Computed values

Compound; Symmetry; System; Functional; Remark; Result; measured
breithauptite (NiSb); P63/mmc; -; DFT-LDA; -; average DOS within approximately ±0.2 eV of the Fermi level 0.508 states/eV per atom; -
hexagonal AuLi; P6_3/mmc; -; DFT (PBEsol); -; "average DOS within approximately ±0.2 eV of the Fermi level 0.242 states/eV per atom; ħω_p (directional average) 5.728 eV; in-plane Drude plasma frequency 3.696 eV; intraband plasma frequency ωp (E ∥ c) 8.431 eV; (ρλ)_avg over directions 15.41 10⁻¹⁶ Ω m²; ab-plane ρ × λ 30.02 10⁻¹⁶ Ω m²"; -
trigonal HfMoCP; P3m1; -; DFT (PBEsol); -; "average DOS within approximately ±0.2 eV of the Fermi level 0.447 states/eV per atom; average vF 3.198 10⁵ m/s; shear modulus (VRH average) 124.6 GPa; polycrystalline Young's modulus (Hill) 314.8 GPa; elastic stiffness coefficient c11 355.7 GPa; elastic stiffness coefficient c12 133.1 GPa"; -
NiCuGa; P3m1; -; RPBE; -; "average DOS within approximately ±0.2 eV of the Fermi level 0.550 states/eV per atom; average vF 4.845 10⁵ m/s"; -
α-zirconium; P6_3/mmc; -; DFT-LDA; -; "average DOS within approximately ±0.2 eV of the Fermi level 1.039 states/eV per atom; average vF 3.445 10⁵ m/s"; -
PdTe2; P-3m1; -4.5% uniaxial strain along [11-20], other dimensions held; DFT (PBE); -; "average DOS within approximately ±0.2 eV of the Fermi level 0.477 states/eV per atom; average vF 6.931 10⁵ m/s; strain energy 17.17 meV per atom; applied uniaxial stress (σ > 0 for tension) -4.977 GPa"; -
CsCl-type rhodium aluminide; -; under 1.5 GPa; DFT (r2SCAN); -; "average DOS within approximately ±0.2 eV of the Fermi level 0.237 states/eV per atom; average vF 6.169 10⁵ m/s; ħω_p (directional average) 4.992 eV; (ρλ)_avg over directions 17.38 10⁻¹⁶ Ω m²"; -
CaPd2As2; I4/mmm; -; DFT (PBEsol); -; "average DOS within approximately ±0.2 eV of the Fermi level 0.363 states/eV per atom; shear modulus (VRH average) 30.59 GPa; polycrystalline Young's modulus (Hill) 83.34 GPa; elastic stiffness coefficient c11 149.5 GPa; elastic stiffness coefficient c12 56.54 GPa; elastic stiffness coefficient c13 86.26 GPa"; -
CrB-type calcium monosilicide; -; under 6 GPa; DFT (PBE); -; average DOS within approximately ±0.2 eV of the Fermi level 0.445 states/eV per atom; -
hexagonal tantalum phosphide; P6_3/mmc; -; DFT (r2SCAN); doubtful; average DOS within approximately ±0.2 eV of the Fermi level 0.564 states/eV per atom; -
L12 Pt3Sn; Pm-3m; at 8 GPa; DFT (r2SCAN); -; "average DOS within approximately ±0.2 eV of the Fermi level 0.269 states/eV per atom; average vF 3.358 10⁵ m/s"; -
Ni3CdN; Pm-3m; +3% biaxial strain in the (001) plane; AM05; -; "average DOS within approximately ±0.2 eV of the Fermi level 0.685 states/eV per atom; strain energy 19.68 meV per atom; average of the two in-plane principal stresses (tension taken as positive) 9.014 GPa"; -
hexagonal LiMg; P-6m2; lattice fixed to that of LiPt; DFT (PBEsol); -; "average DOS within approximately ±0.2 eV of the Fermi level 0.422 states/eV per atom; average vF 7.454 10⁵ m/s"; -
tetragonal titanium diantimonide; I4/mcm; -; PW91; doubtful; average DOS within approximately ±0.2 eV of the Fermi level 0.264 states/eV per atom; -
AuCu3-type ScIn3; -; -; WC; -; average DOS within approximately ±0.2 eV of the Fermi level 0.477 states/eV per atom; -
NiAs-type IrSn; -; -; DFT (PBEsol); -; "average DOS within approximately ±0.2 eV of the Fermi level 0.383 states/eV per atom; average vF 8.043 10⁵ m/s; ħω_p (directional average) 6.282 eV; in-plane Drude plasma frequency 6.798 eV; intraband plasma frequency ωp (E ∥ c) 5.093 eV; (ρλ)_avg over directions 11.19 10⁻¹⁶ Ω m²"; -
Al; Fm-3m; +1% biaxial strain in the (110) plane; PBE+D3(BJ); -; "average DOS within approximately ±0.2 eV of the Fermi level 0.397 states/eV per atom; average vF 14.38 10⁵ m/s; ħω_p (directional average) 12.39 eV; (ρλ)_avg over directions 5.059 10⁻¹⁶ Ω m²"; unstrained Al (Fm-3m): plasma energy 12.5 eV (298 K, intraband Drude strength, optical), product of resistivity and mean free path 7.6 10⁻¹⁶ Ω m² (single crystal, by Fuchs' model, residual resistivity against thickness)
Ta; Im-3m; -0.75% biaxial strain in the (001) plane; DFT (r2SCAN); -; "average DOS within approximately ±0.2 eV of the Fermi level 1.248 states/eV per atom; average vF 6.224 10⁵ m/s; ħω_p (directional average) 8.912 eV; in-plane Drude plasma frequency 8.974 eV; intraband plasma frequency ωp (E ∥ c) 8.787 eV; (ρλ)_avg over directions 4.305 10⁻¹⁶ Ω m²"; unstrained Ta (Im-3m): plasma energy 6.2 eV
orthorhombic WMo; Cmmm; -; DFT-LDA; -; "average DOS within approximately ±0.2 eV of the Fermi level 0.547 states/eV per atom; average vF 8.003 10⁵ m/s"; -
tetragonal ScAg2; I4/mmm; -; LDA (VWN); -; "average DOS within approximately ±0.2 eV of the Fermi level 0.398 states/eV per atom; average vF 5.141 10⁵ m/s"; -
tetragonal TiMoN; I-4m2; -; DFT-LDA; -; average DOS within approximately ±0.2 eV of the Fermi level 0.523 states/eV per atom; -
cubic zirconium mononitride; -; -; DFT-LDA; -; "average DOS within approximately ±0.2 eV of the Fermi level 0.317 states/eV per atom; average vF 10.59 10⁵ m/s"; -
hexagonal Nb2CSn; P6_3/mmc; lattice fixed to that of Nb2CAs; PBE+SOC; -; average DOS within approximately ±0.2 eV of the Fermi level 0.300 states/eV per atom; -
tetragonal BaMg2Si2; I4/mmm; -; optB88-vdW; -; average DOS within approximately ±0.2 eV of the Fermi level 0.179 states/eV per atom; -
Ag3Sb; P-3m1; -; optB86b-vdW; -; average DOS within approximately ±0.2 eV of the Fermi level 0.316 states/eV per atom; -
C15 TaV2; Fd-3m; -; PW91; -; average DOS within approximately ±0.2 eV of the Fermi level 1.361 states/eV per atom; -
cubic MgSr; Pm-3m; -; DFT (PBEsol); -; "average DOS within approximately ±0.2 eV of the Fermi level 0.873 states/eV per atom; average vF 4.663 10⁵ m/s; shear modulus (VRH average) 13.34 GPa; polycrystalline Young's modulus (Hill) 33.08 GPa; elastic stiffness coefficient c11 30.24 GPa; elastic stiffness coefficient c12 16.74 GPa"; -
alpha-nickel monosulfide; P6_3/mmc; -2.4% axial strain along [1-100] at fixed cross-section; DFT (PBEsol); -; "average DOS within approximately ±0.2 eV of the Fermi level 0.596 states/eV per atom; ħω_p (directional average) 4.710 eV; (ρλ)_avg over directions 10.43 10⁻¹⁶ Ω m²; strain energy 4.860 meV per atom; applied uniaxial stress (σ > 0 for tension) -5.313 GPa"; -
TiAl2Ru3; P4/mmm; -; DFT (PBEsol); -; "average DOS within approximately ±0.2 eV of the Fermi level 0.653 states/eV per atom; shear modulus (VRH average) 109.1 GPa; polycrystalline Young's modulus (Hill) 281.6 GPa; elastic stiffness coefficient c11 373.6 GPa; elastic stiffness coefficient c12 144.7 GPa; elastic stiffness coefficient c13 152.4 GPa"; -
tetragonal NbRuNiAl; P4mm; -; DFT (PBEsol); -; "average DOS within approximately ±0.2 eV of the Fermi level 0.858 states/eV per atom; average vF 3.443 10⁵ m/s; shear modulus (VRH average) 65.61 GPa; polycrystalline Young's modulus (Hill) 177.7 GPa; elastic stiffness coefficient c11 263.4 GPa; elastic stiffness coefficient c12 153.7 GPa"; -
cubic Pt7Sb; Fm-3m; -; DFT-LDA; -; average DOS within approximately ±0.2 eV of the Fermi level 1.093 states/eV per atom; -
Ti2CSn MAX phase; P6_3/mmc; -; DFT-LDA; -; average DOS within approximately ±0.2 eV of the Fermi level 0.447 states/eV per atom; -